Computed values

Within GGA-PBEsol, MgHfPt2Sb2 (space group I-42d) is found to have an energy of formation of -0.85 eV per atom.
Within GGA-PBEsol, Au3Sn3Bi (space group R-3) is found to have an energy of formation of -0.08 eV per atom.
Within r²SCAN, RhAsS (space group P213) is found to have an energy of formation of -0.75 eV per atom.
Within r²SCAN, thortveitite-type indium pyrosilicate is found to have an energy of formation of -2.54 eV per atom.
Within MACE-MPA-0 (machine-learned potential), Ba2IrNiZn6 (space group R-3m) is found to have an energy of formation of -0.29 eV per atom.
Ca3Cu6As3Sb2P (space group P31m) was studied in HSE (remark: doubtful: it includes the strain energy of another functional's geometry), where its energy of formation equals -0.41 eV per atom.
Within HSE, Sc2MoSi2 (space group P4/mbm) (remark: doubtful: it includes the strain energy of another functional's geometry) is found to have an energy of formation of -0.72 eV per atom.
Within GGA-PBEsol, perovskite lanthanum yttriate is found to have an energy of formation of -3.54 eV per atom.
Within TM, VCo3Ga2 (space group P4/mmm) (remark: doubtful: it includes the strain energy of another functional's geometry) is found to have an energy of formation of -0.30 eV per atom.
AlB2-type scandium diboride (space group P6/mmm) was studied in HSE (remark: doubtful: it includes the strain energy of another functional's geometry), where its energy of formation equals -0.91 eV per atom. Experimentally, it has a formation enthalpy of -307 kJ/mol (AlB2 type, solution calorimetry).
A sheet of SiSTe (space group P21/c) (1 layer) was studied in r2SCAN+rVV10 (remark: doubtful: it includes the strain energy of another functional's geometry), where its energy of formation equals -0.36 eV per atom.
Ti3Se2 (space group I4/mmm) was studied in PET-OMAD-S (machine-learned potential) (remark: doubtful: it includes the strain energy of another functional's geometry), where its energy of formation equals -0.95 eV per atom.
MgPb4Se5 (space group C2/m) was studied in r²SCAN, where its energy of formation equals -0.81 eV per atom.
Within RPA@PBEsol, V3WC4 (space group Fmm2) (remark: doubtful: it includes the strain energy of another functional's geometry) is found to have an energy of formation of -0.12 eV per atom.
Within rev-vdW-DF2, ordered Mo0.5W0.5Pt3Cu2 (space group I4/mmm) (remark: doubtful: it includes the strain energy of another functional's geometry) is found to have an energy of formation of -0.23 eV per atom.
NaScP2S6 (space group Fdd2) was studied in r²SCAN, where its energy of formation equals -1.05 eV per atom.
KCO2H (space group Cmcm) was studied in SCAN (remark: doubtful: it includes the strain energy of another functional's geometry), where its energy of formation equals -1.43 eV per atom. In experiments on it, the formation enthalpy is -679.7 kJ/mol (298.15 K, critically evaluated thermochemical data).
Within r2SCAN+D3(BJ), a free-standing 2D crystal of WMo2S3Te3 (space group Cm) (1L nanosheet) is found to have an energy of formation of -0.47 eV per atom.
Pd2Cd3In3 (space group Amm2) was studied in AM05 (remark: doubtful: it includes the strain energy of another functional's geometry), where its energy of formation equals -0.26 eV per atom.
RbKSe5 (space group Cm) was studied in GGA-PBEsol, where its energy of formation equals -0.59 eV per atom.
Within GGA-PBEsol, Au12InSi (space group R-3) is found to have an energy of formation of 0.00 eV per atom.
Mo3Al2C (space group P4132) was studied in WC (remark: doubtful: it includes the strain energy of another functional's geometry), where its energy of formation equals -0.21 eV per atom.
ordered Ba0.125Sr0.125Ca0.75Se (space group Imm2) was studied in GGA-PBEsol, where its energy of formation equals -2.01 eV per atom.
PbSi2Ge2O9 (space group Ama2) was studied in r²SCAN, where its energy of formation equals -2.23 eV per atom.
Within GGA-PBEsol, ZnHfO3 (space group R-3) is found to have an energy of formation of -2.69 eV per atom.
Within HSE, Nb5Pd4As4 (space group I4/m) (remark: doubtful: it includes the strain energy of another functional's geometry) is found to have an energy of formation of -0.71 eV per atom.
Zr2Rh2Ag (space group P4/mbm) was studied in SCAN+rVV10 (remark: doubtful: it includes the strain energy of another functional's geometry), where its energy of formation equals -0.69 eV per atom.
Within r²SCAN, Sr3PtAl2InSn2 (space group Amm2) is found to have an energy of formation of -0.66 eV per atom.
TaZn8 (space group I4/mmm) was studied in PET-OMat-S (machine-learned potential), where its energy of formation equals 0.03 eV per atom.
Within vdW-DF-cx, Zr3Zn3N (space group Fd-3m) (remark: doubtful: it includes the strain energy of another functional's geometry) is found to have an energy of formation of -0.96 eV per atom.
Within r²SCAN, MgHfPt2As2 (space group I-42d) is found to have an energy of formation of -0.92 eV per atom.
Within HSE, CrRh (space group Cmmm) (remark: doubtful: it includes the strain energy of another functional's geometry) is found to have an energy of formation of 0.49 eV per atom.